Computed values

With hybrid DFT (HSE06), we obtain for YBi2O4Cl (space group P4/mmm) a calculated direct gap E$_g$^dir of 2.87 eV, a calculated E$_g$^SOC of 2.22 eV, a ρ of 7.55 g/cc and an E$_{hull}$ (compound itself excluded from the hull) of -71 meV atom⁻¹. Measurements on it find a band gap of 2.5 eV (powder, diffuse reflectance).